Calculated properties

crystal; symmetry; system; functional; remark; result; experimental value
intermetallic AuNi3Sn4; Pmma, no. 51; constrained to the AuCu3Sn4 lattice; r2SCAN; -; density of states within about 0.4 eV of the Fermi level 0.507 states/eV per atom; -
Cd2HgS2Se; P3m1; +1.6% biaxial strain in the (0001) plane; PBE; -; lowest optical phonon at the zone centre (negative if imaginary) 26.48 cm⁻¹; -
Ta3VO8; P2/m; -2% biaxial strain in the (001) plane; r2SCAN; -; net moment 0.3 μB/atom; -
Si2GeO6; C2; +0.8% biaxial strain in the (010) plane; MACE-MPA-0 (machine-learned potential); -; volume 14 Å³/atom; -
CdPTe3; C2/m, no. 12; -0.75% strain applied along the [100] axis; PBE+D3(BJ); -; longest distance from Cd to its first shell of neighbours 3.014 Å; -
tungsten molybdenum sulfide WMoS4; P-3m1, no. 164; biaxial ε∥ = +1%, (0001) plane; GW (G0W0@PBE); -; computed band gap 1.3 eV; unstrained WMoS4 (alloy, P63/mmc): band gap = 1.4 eV (photoluminescence at ambient conditions)
KCuVN2; P-4m2; +1% uniaxial strain along [110]; PBEsol; -; "lattice constant a 3.508 Å; lattice constant c 6.131 Å; density 3.998 g/cm³; mean distance to the nearest neighbour 2.137 Å; shortest distance from V to its first shell of neighbours 1.978 Å; longest distance from V to its first shell of neighbours 1.978 Å"; -
Ga2AlPAs2; Imm2, no. 44; -; PBE; -; "longitudinal speed of sound in a polycrystal 5.452 km/s; transverse speed of sound in a polycrystal 3.196 km/s; elastic Debye temperature 372.7 K"; -
CrOI; -; isolated sheet; r2SCAN; not the ground state; largest spin moment on one atom 2.477 μB; -
lanthanum lead carbide La3PbC; Pm-3m, no. 221; -; PET-MAD-S 1.6 (machine-learned potential); -; volume 28 Å³/atom; -
TaMo3S5Te3; Pm; -2.4% biaxial strain in the (001) plane; PBE+D3(BJ); -; "density of states within about 0.4 eV of the Fermi level 0.279 states/eV per atom; energy relative to the unstrained cell 16.21 meV/atom; mean in-plane stress, positive in tension -5.566 GPa"; -
strontium indium vanadium oxide SrInVO4; I4mm, no. 107; external pressure of 5 GPa; r2SCAN; -; volume 13 Å³/atom; -
Ti2ZrSe6; -; sheet; PBE; doubtful: it includes the strain energy of another functional's geometry; energy of formation -1.2 eV/atom; -
tantalum niobium nitride Ta2NbN3; Imm2, no. 44; -1.5% strain applied along the [010] axis; PBEsol; -; "longest distance from N to its first shell of neighbours 2.215 Å; mean transverse strain 0.280 %"; -
PbGa2O4; Cc; +0.75% biaxial strain in the (001) plane; PBE0@PBE; -; computed band gap 5.5 eV; -
cubic perovskite SrNbO3; Pm-3m, no. 221; biaxial ε∥ = +1.2%, (001) plane; PBE; -; "density 5.570 g/cm³; mean distance to the nearest neighbour 2.204 Å; shortest distance from Sr to its first shell of neighbours 2.879 Å; longest distance from Sr to its first shell of neighbours 2.907 Å; strain normal to the (001) plane -0.730 %"; -